Calculations on Cu2Ti3Ta2O13 (space group C2/c) with r2SCAN+U yield a bulk modulus of 181 GPa. With GGA-PBEsol, we obtain for Ca₂NaNTe (space group P4/mmm, tetragonal) a bulk modulus of 53 GPa. Calculations on Cu₂Ni₁₀Y₅ (space group Imm2, orthorhombic) with r²SCAN yield a V/N of 16 Å^3/atom. Calculations on HfBi₁₂O₂₀ (space group I23, cubic) with r2SCAN+rVV10 yield a modulus of rigidity (G) of 36 GPa and an E-modulus of 91 GPa. With r²SCAN, we obtain for A15 Mo₃Si (slab: large) (remark: +2.80 eV on another face) an E_ads(C) − E_ads(O) (r2SCAN) of 3.34 eV. Calculations on PrCsTeBr₂ (space group Pnma, orthorhombic) with r2SCAN+rVV10 yield an average electron effective mass of 0.84 m_0. Calculations on Mo₂TeI₂ (space group Cmcm, orthorhombic) with optB86b-vdW yield an E_exf of 16.7 meV/Å². Calculations on the (10-12) surface of Zr5Pb3O (space group P63/mcm) with r²SCAN yield a surface energy of 1.2 J/m2. With r²SCAN, we obtain for MgWC2 (space group R-3m) a net magnetization of 0.0 μB per atom. Calculations on AlGaIn₂P₄ (space group P4̄2c, tetragonal) with r²SCAN yield a V/N of 23 Å^3/atom. With r²SCAN, we obtain for ZnCu₆O₈ (space group Fm3̄m, cubic) a ΔHf of -0.8 eV/atom. With r2SCAN+rVV10, we obtain for ZrSb₂ (space group P4/nmm, tetragonal) a V/N of 26 Å^3/atom. In experiments on ZrSb2 (Pnnm), the volume is 24.13 Å³/atom (diffraction). Calculations on Os₂ZrSi₂(001) (space group I4/mmm, tetragonal) with RPBE yield a RPBE Ead(OH) of -1.45 eV, a RPBE Ead(CO) of -0.86 eV and a ΔE_OH* − ΔE_CO* calculated with RPBE of -0.59 eV. Calculations on spinel MoAg₂O₄(100) with r²SCAN yield an ionisation energy of 6.3 eV. Calculations on BaCaGe (space group Pnma) with r²SCAN yield a ΔHf of -0.7 eV/atom. With r2SCAN+U+rVV10, we obtain for MnSbS₂Br (space group C2/m, monoclinic) a ΔHf of -0.8 eV/atom. With HSE06, we obtain for GdVO4 (space group I41/a) a calculated Eg^dir of 4.48 eV. Calculations on Pt₃₁GeS₃₂ (space group Imm2, orthorhombic) with r2SCANh yield a V/N of 19 Å^3/atom. With r²SCAN, we obtain for ZnAg₃ (space group Pm3̄m, cubic) a crystal density of 9.81 g cm⁻³, an E_coh per atom of 2.53 eV/atom and a D(EF) of 0.262 per eV per atom. Calculations on SnO₂ (space group Pnma, orthorhombic) with r²SCAN yield a V/N of 13 Å^3/atom. Measurements on SnO2 (P42/mnm) find a volume of 11.92 Å³/atom (diffraction). Calculations on Pb₃As₂S₈ (space group R3̄c, rhombohedral) with r²SCAN yield a crystal density of 4.99 g cm⁻³, an energy relative to the most stable decomposition products of 9 meV atom⁻¹ and an E_coh per atom of 3.28 eV/atom. Calculations on neutral V_{Se} in Ra₃Ge₂Si₂Se (space group Pnma, orthorhombic) (selenium-rich environment) with r2SCAN+rVV10 yield a formation enthalpy of 4.7 eV. With r²SCAN, we obtain for Ti2VN3 (space group P63/mmc) a modulus of rigidity (G) of 189 GPa and an E-modulus of 457 GPa. Calculations on AlNbSe2I5 (space group C2/m) with r2SCAN+rVV10 yield a ΔHf of -0.7 eV/atom. Calculations on CaGe₂S₅ (space group Cmce, orthorhombic) with r²SCAN yield a crystal density of 2.77 g cm⁻³, an energy relative to the most stable decomposition products of 34 meV atom⁻¹ and an E_coh per atom of 3.97 eV/atom. Calculations on Cu24Al7Sn (space group I4/mmm) with r²SCAN yield a net magnetization of 0.0 μB per atom. With r2SCAN+rVV10, we obtain for NaLiHgSiS4 (space group I-4) a calculated band-gap energy of 2.6 eV. Calculations on YPt3Be2 (space group P6/mmm) with r²SCAN yield a V/N of 15 Å^3/atom. With r²SCAN, we obtain for Pt₇OsRu₈VSc₁₅ (space group R3m, rhombohedral) a ΔHf of -0.9 eV/atom. With r²SCAN, we obtain for Au₃₈Y₁₈Cs (space group P4/mmm, tetragonal) a net magnetization of 0.0 μB per atom. With r²SCAN, we obtain for Al₂ZrSi (space group I4/mmm, tetragonal) a bulk modulus of 118 GPa. Calculations on Ni₃LiO₄ (space group Pm3̄m, cubic) with r²SCAN yield a V/N of 8 Å^3/atom.